{"compound": "eta-Ni₃Ti", "space_group": "P6₃/mmc", "method": "r²SCAN", "volume [Å³ per atom]": 11.4, "experimental value": "volume = 11.67 Å³/atom (diffraction)"}
{"compound": "W₂V₅B₄C₅", "space_group": "P-6m2", "system": "spin-unpolarized", "method": "r²SCAN", "volume [Å³ per atom]": 8.8}
{"compound": "ZrSc₄N₂", "space_group": "C2/m", "method": "r²SCAN", "volume [Å³ per atom]": 16.8}
{"compound": "V2CuSn", "space_group": "C2/m", "method": "r²SCAN", "volume [Å³ per atom]": 15.3}